Simulation summary

crystal & space group & case & expt. & functional & remark & result \\
\hline
the aqueous cleavage of the Al-O bond of Al(OH)F(H2O)-OAl(OH)2(H2O) (a cluster model of Al2O3) by HCl & - & 3 further explicit waters, etchant at 1 mol/L, its parts already together, a path on which the metal first binds the new group & - & ωB97M-V/SMD//B3LYP-D4 & this method missed its lab check; the metal has fewer neighbors than in many solids, so may react far more easily than its film; the metal may hold too few waters; ωB97M-V's barriers on metals are below measured ones; forms with a further bridge, which can be much lower, were left out & Gibbs free energy of activation ΔG‡ at 25 °C for the greatest climb from the reactants or any previously reached minimum 74.1 kJ mol⁻¹; log10(k_Eyring/s⁻¹) per bond at 25 °C with 1 mol/L pre-associated etchant -0.2 \\
LuNi4As2 & P4_2/mnm & r2SCAN structure & - & r²SCAN + spin-orbit coupling & - & areal ballistic conductance for transport normal to the (001) plane 0.562 ×10¹⁵ S/m²; areal ballistic conductance for transport normal to the (100) plane 0.328 ×10¹⁵ S/m²; areal ballistic conductance for transport normal to the (110) plane 0.343 ×10¹⁵ S/m²; areal ballistic conductance for transport normal to the (101) plane 0.525 ×10¹⁵ S/m²; areal ballistic conductance for transport normal to the (111) plane 0.499 ×10¹⁵ S/m² \\
Cu & Fm-3m & Mg-F pair (Mg on Cu's site and F on Cu's site), 108-site supercell, 1.90 Å apart, on lattice sites 2.53 Å apart, sharing 4 host neighbours & - & r²SCAN & - & shortest F-Cu interatomic distance 2.40 Å; displacement of F from the ideal lattice site 0.58 Å \\
FeB-type titanium monoboride & - & - & volume = 10.67 Å³/atom (diffraction) & rev-vdW-DF2 & - & atomic volume 10.5 Å^3/atom \\
amorphous In-Ga-Zn oxide (In:Ga:Zn = 1:1:4) & - & 11 O atoms (those within 4 Å of the defect) at an O vacancy (charge +2; the missing O was bonded to 2 Ga and 1 Zn; nearest metals Zn at 2.6 Å, Ga at 3.0 Å, Zn at 3.1 Å, Ga at 3.1 Å and In at 3.1 Å) & - & r²SCAN & not checked against measurements; a learned potential made the glass; includes a lasting rearrangement of the glass; without the cell's charged background, about 0.2 eV higher per unit of positive charge & initial-state ⟨EB(defect) − EB(no defect)⟩ for the O 1s level of the same atoms 0.00 eV \\
a-InGaZnO (In:Ga:Zn = 10:1:1) & - & In atom (bonded to 6 O; 2.82 Å from the defect) at interstitial H (charge +1; as a hydroxyl; nearest metals Zn at 2.2 Å, In at 2.6 Å, In at 2.7 Å, In at 2.8 Å and In at 2.9 Å) & - & HSE06 on r²SCAN geometries & such values missed their lab check, which had only other elements; a learned potential made the glass & indium-115 quadrupolar coupling C_Q -268 MHz \\
elemental silver & Fm-3m & B at an interstitial site & - & PBEsol + defect scattering theory & - & specific residual resistivity (dilute limit) 5.85 μΩ cm per at.% \\
indium zinc oxide (amorphous, 1 In per 5 Zn) & - & Zn atom (bonded to 4 O; 3.94 Å from the defect) at an O vacancy holding one H (charge +1; as H on metal; the missing O was bonded to 3 In; nearest metals In at 2.1 Å, In at 2.2 Å, In at 2.9 Å, In at 3.5 Å and Zn at 3.6 Å) & - & r²SCAN & not checked against measurements; a learned potential made the glass; without the cell's charged background, about 0.2 eV higher per unit of positive charge; with the core hole its sign may differ & initial-state chemical shift of the Zn 1s binding energy from its mean in the defect-free film -0.30 eV; change in the atom's initial-state Zn 1s binding energy on introducing the defect 0.02 eV \\
Mo & Im-3m & interstitial O, under 1 bar each of H2O and H2, if no compound forms & - & RPBE on rescaled r²SCAN geometries & the same calculation in r2SCAN missed its lab check on heats of solution & base-10 logarithm of the solid solubility of oxygen at 100 °C in atoms per matrix atom -34.2; base-10 logarithm of the solid solubility of oxygen at 400 °C in atoms per matrix atom -19.2; base-10 logarithm of the solid solubility of oxygen at 800 °C in atoms per matrix atom -12.1 \\
aqueous cleavage of the Sb-O bond of Sb(OH)2-OSb(OH)2 (a cluster model of the native oxide of a III-V compound of Sb) by H2O2 (keeping its O-O bond) & - & 3 further explicit waters, etchant at 1 mol/L, associative path & - & ωB97M-V/SMD//B3LYP-D4 & this method missed its lab check & ΔG of the reactant complex vs. separated reactants (25 °C) 20.0 kJ mol⁻¹; ΔG_TS1 vs. isolated reactants (Sb–O bond making plus 2 H transfers, T = 25 °C) 75.6 kJ mol⁻¹; free energy of the adduct intermediate relative to the isolated reactants at 25 °C 32.3 kJ mol⁻¹; Gibbs free energy of the product complex relative to the separated reactants at 25 °C 26.4 kJ mol⁻¹ \\
gallium zinc oxide (amorphous, 1 Ga per 5 Zn) & - & O atom (bonded to 3 Zn; 3.86 Å from the defect) at an O vacancy (charge +2; the missing O was bonded to 4 Zn; nearest metals Zn at 1.9 Å, Zn at 2.4 Å, Zn at 2.7 Å, Zn at 2.8 Å and Ga at 3.1 Å) & - & r²SCAN & such values missed their lab check; a learned potential made the glass; includes a lasting rearrangement of the glass & nuclear quadrupole coupling constant C_Q of ¹⁷O 4.86 MHz; quadrupolar asymmetry parameter ηQ 0.20 \\
gaseous Mg(NMe2)2 & - & name: bis(dimethylamido)magnesium & - & ωB97M-V//ωB97X-D3(BJ) & not checked against measurements & IE_v 7.48 eV; adiabatic IE 7.22 eV; adiabatic electron affinity (EA_a) 0.34 eV; E(neutral) − E(anion) at the anion's equilibrium geometry 0.92 eV \\
S substituting for Mo at the coincidence interface of tetragonal MoSi2(110) with N-terminated wurtzite AlN(000-1) & - & substituting on the most compressed Mo site, one solute atom per 0.71 nm², matched at 4:9 surface cells, rotated by 0.1°, AlN strained by -2.8% and -3.1% & - & r²SCAN & not checked against measurements; an idealized interface, with no sites tried inside the AlN & bulk-to-segregation-site energy difference for the solute, substitutional in bulk MoSi2 as reference (negative = exothermic segregation) -3.30 eV \\
CH3N(C)CH2CNCH3 adsorbed on Ni(111) & - & - & - & rev-vdW-DF2 & this method missed its lab check & formation energy w.r.t. CH4(g) + NH3(g) + H2(g) 4.95 eV \\
monoclinic (P21/c) ZrO2 with Ce on 6.25% of the cation sites, with the dopants filling adjacent cation planes in turn, normal to the polar phase's c axis & - & stress-free, Zr30Ce2O64 cell & - & r²SCAN+rVV10 & not checked against measurements & calculated VBM–CBM gap (counting any defect levels) 2.46 eV \\
polar orthorhombic hafnia & Pca2_1 & Au at an interstitial site & - & r²SCAN & - & QTAIM charge of the Au atom with the defect in the +4 charge state 1.22 e; QTAIM charge of the Au atom with the defect in the +3 charge state 1.02 e; QTAIM charge of the Au atom with the defect in the +1 charge state 0.36 e; QTAIM charge of the Au atom with the defect in the -1 charge state -0.51 e \\
reaction Ta((CH3)3CN)(N(CH3)2)3* → Ta((CH3)3CN)(CH3NCH2)(N(CH3)2)2* + H* on Si-terminated TaSi2(10-12) & - & - & - & harmonic transition-state theory on r²SCAN+rVV10//rev-vdW-DF2 & the same calculation in rev-vdW-DF2 missed its lab check on barriers & lg(k_fwd/s⁻¹) at 200 °C -0.6; lg(k_fwd/s⁻¹) at 300 °C 1.7; lg(k_fwd/s⁻¹) at 400 °C 3.3; log₁₀(k_−1/s⁻¹), reverse step, per site with θ = 1 for each reacting adsorbate, T = 300 °C -1.7; log10 of the reaction probability per gas-surface collision at 300 °C 0.0 \\
diamond cubic Si & Fd-3m & S on Si's site next to Sn on Si's site, net spin 1 μB at charge +1 and 0 μB at charge 0 & - & DD-r²SCAN & - & generalized coordinate change ΔQ, charge states +1/0 0.37 amu^½ Å; maximum displacement of any atom between the q = +1 and q = 0 geometries 0.02 Å \\
gas-phase dissociative ionization e⁻ + HfCl2(OtBu) → HfCl(OtBu) + Cl⁺ + 2 e⁻ & - & - & - & B2GP-PLYP-D3(BJ)//ωB97X-D3(BJ) & not checked against measurements; the spin-orbit correction may lower a closed shell slightly too much & thermochemical threshold at 0 K 17.99 eV \\
reaction AlH(N(CH3)2)2* → AlH(N(CH3)2)* + N(CH3)2* on Al-terminated RuAl(100) & - & - & - & optB88-vdW//rev-vdW-DF2 & the same calculation in rev-vdW-DF2 missed its lab check & activation energy from the adsorbed reactant 1.26 eV; apparent activation energy relative to the gas-phase reactant -2.08 eV \\
wurtzite AlN with 8.33% Gd on the cation sublattice & - & (0001) film at +1% biaxial strain, one quasi-random Al44Gd4N48 cell, uniform polarization reversal through the layered hexagonal structure & - & DFT-LDA & the same calculation in r2SCAN+rVV10 missed its lab check; real films switch at far lower fields & intrinsic coercive field from max. dE/dP along the path, forward switching 29.9 MV/cm; intrinsic coercive field from the maximum slope of the switching path, backward 29.8 MV/cm \\
gas-phase ZrCl4···Zn(C2H5)2 adduct formed prior to ligand exchange to Zr(C2H5)Cl3 and Zn(C2H5)Cl & - & singlet & - & r²SCAN-D4//ωB97X-D3(BJ) & not checked against measurements & enthalpy change from the free reactants at 298 K -24.2 kJ mol⁻¹ \\
a-InGaZnO (In:Ga:Zn = 5:1:6) & - & H atom (neighbours Zn at 1.75 Å (which has 3 O), Zn at 1.89 Å (3 O); nearest O at 2.49 and 2.60 Å; H at 1.96 Å) with the most spin in its sphere at an O vacancy holding two H (charge +1; as two H on metals; the missing O was bonded to 4 Zn; nearest metals Zn at 1.8 Å, Zn at 1.9 Å, Zn at 1.9 Å, Zn at 2.1 Å and Ga at 3.5 Å) & - & LAK on r²SCAN geometries & a learned potential made the glass; the structure isn't a minimum in HSE06; this form is never the stable one in HSE06 & isotropic part of the ¹H hyperfine tensor 681 MHz; weakest principal hyperfine coupling to the hydrogen-1 nucleus 678 MHz; ¹H hyperfine coupling tensor principal component (intermediate in magnitude) 680 MHz; principal ¹H hyperfine coupling constant of greatest magnitude 685 MHz \\
MnP-type nickel monosilicide & Pnma & Mn atom occupying a Ni lattice site & - & GGA-PBEsol & it may have changed its form; not checked against measurements & ΔEf at -2% biaxial strain in the (001) plane -127 meV \\